First-principles data

r²SCAN run on triclinic MoPd3Te2Se6 [P1, #1] finished: V/N = 22.3 Å^3/atom
r2SCAN+D3(BJ) run on Ti3NbSe8 [P-6m2] finished: V/N = 21.7 Å^3/atom
r²SCAN run on tetragonal Ag2Cu2O3 [I41/amd, #141], under 9 GPa pressure finished: V/N = 12.4 Å^3/atom; vs measured: Ag2Cu2O3 (I41/amd) at ambient pressure: volume = 13.22 Å³/atom (diffraction)
PET-OMAD-S (machine-learned potential) run on Sn2MgO3 [Pmn21], -1% biaxial strain in the (001) plane finished: V/N = 18.5 Å^3/atom
PET-OMAD-S+D3(BJ) (machine-learned potential) run on orthorhombic BeMg3TeS3 [Amm2, #38] finished: V/N = 21.8 Å^3/atom
HSE run on Rb2TeCl4I2 [I4/m] finished: V/N = 38.2 Å^3/atom
GGA-PBEsol run on orthorhombic SbTaO4 [Cmc21, #36] finished: V/N = 13.6 Å^3/atom; vs measured: SbTaO4 (Pnna): volume = 13.37 Å³/atom (diffraction)
PET-OMat-S (machine-learned potential) run on tetragonal ReCr8 [I4/mmm, #139] finished: V/N = 12.0 Å^3/atom
LDA run on tetragonal YGe2 [I41/amd, #141] finished: V/N = 20.4 Å^3/atom
r²SCAN run on orthorhombic Fe5Ni6Ge [Immm, #71] finished: V/N = 11.3 Å^3/atom
HSE run on PbLaFeSnO6 [Pc] (remark: not the ground state) finished: V/N = 12.8 Å^3/atom
rev-vdW-DF2 run on trigonal MoSeTe [P-3m1, #164] finished: V/N = 23.0 Å^3/atom
rVV10 run on 3R-Ta2CS2, biaxially strained by +2% in the (0001) plane finished: V/N = 16.7 Å^3/atom
r²SCAN run on PbHg3STe3 [R3m] finished: V/N = 35.6 Å^3/atom
HSE run on rhombohedral Ag3NbS3Te [R3m, #160] finished: V/N = 29.6 Å^3/atom
PET-MAD-S 1.6 (machine-learned potential) run on rhombohedral In6WO12 [R-3, #148] finished: V/N = 12.3 Å^3/atom; vs measured: volume = 12.19 Å³/atom (diffraction)
TM run on hexagonal ZnTe [P63/mmc, #194], under 2 GPa pressure finished: V/N = 26.7 Å^3/atom; vs measured: ZnTe (F-43m) at ambient pressure: volume = 28.22 Å³/atom (diffraction)
LDA run on Cs2LiRhF6 [Fm-3m] finished: V/N = 14.4 Å^3/atom
rev-vdW-DF2 run on Mo4SeTe7 [Pm] finished: V/N = 24.8 Å^3/atom
HSE run on tetragonal Pb2SnSTe2 [I4/mmm, #139], under 1.5 GPa pressure finished: V/N = 30.6 Å^3/atom
PET-MAD-S 1.6+D3(BJ) (machine-learned potential) run on orthorhombic C4H10N2O4 [Pccn, #56], biaxially strained by -2% in the (010) plane finished: V/N = 8.2 Å^3/atom; vs measured: unstrained C4H10N2O4 (Pccn): volume = 8.60 Å³/atom (293 K, diffraction)
MACE-MPA-0 (machine-learned potential) run on TiSi [Cmmm], +0.5% uniaxial strain along [001] finished: V/N = 14.4 Å^3/atom
GGA-PBEsol run on Pb2W2N5 [C2/m] finished: V/N = 16.4 Å^3/atom
rVV10 run on rhombohedral HfTiMoS6 [R3, #146] finished: V/N = 20.2 Å^3/atom